Simulation summary

| Compound | Space group | expt. | Functional | Theoretical bandgap energy [eV] |
|---|---|---|---|---|
| calcium pyrosulfate (CaS2O7) | P21, No. 4 | - | GW (G0W0 from r2SCAN) | 9.86 |
| rhenium tetrachloride (ReCl4) | Fdd2, No. 43 | - | DFT-HSE06 | 2.12 |
| F3O4Pb2Re | Cc, No. 9 | - | r2SCAN+rVV10 | 3.64 |
| Li4S4Ti | C2, No. 5 | - | DFT-HSE06 | 3.32 |
| HP2O2F3 | P-1 | - | r2SCAN+D3 | 5.77 |
| manganese ferrite (MnFe2O4) | Cmcm, No. 63 | MnFe2O4 (Fd-3m): optical gap 1.5 eV (nanostructure, 6 nm, diffuse reflectance) | DFT-HSE06 | 2.03 |
| La4O4SeS | C2/m | - | DFT-PBE | 2.72 |
| I3LiRa | Pm-3m, No. 221 | - | DFT-HSE06 | 3.31 |
| Br2PdS6 | P-1, No. 2 | - | DFT-HSE06 | 2.02 |
| CsLuS2 | I-42d, No. 122 | - | DFT-HSE06 | 4.07 |
| Cs2Cr2Cl3F3 | Cc | - | r2SCAN+U+rVV10 | 1.46 |
| cesium strontium fluoride (CsSrF3) | P4/mbm, No. 127 | - | DFT-HSE06 | 8.44 |
| LaTiTaO6 | P312 | - | DFT-HSE06 | 5.22 |
| Al2Mg5O8 | R3m, No. 160 | - | r2SCANh | 6.07 |
| BClN2Sr2 | R-3m, No. 166 | - | r2SCAN+rVV10 | 2.80 |
| Zr2TiN | Cmcm | - | DFT-r2SCAN | 0.00 |
| Fe2GeMn2 | P4/nmm, No. 129 | - | DFT-r2SCAN | 0.00 |
| silver iodate (AgIO3) | P212121, No. 19 | AgIO3 (Pca21): band gap 3.4 eV (approximate value) | DFT-r2SCAN | 2.97 |
| lead zinc tungstate (Pb2ZnWO6) | R-3, No. 148 | - | DFT-HSE06 | 3.53 |
| Cs2I3Rb | P-3m1, No. 164 | - | HSEsol | 4.83 |
| Ag2RhSe4Sn | P2/m, No. 10 | - | DFT-r2SCAN | 0.00 |
| CsF4Lu | P-3m1, No. 164 | - | DFT-HSE06 | 8.64 |
| AgBr2 | I-4, No. 82 | - | HSEsol | 1.10 |
| As2CrV | Pnnm, No. 58 | - | DFT-r2SCAN | 0.00 |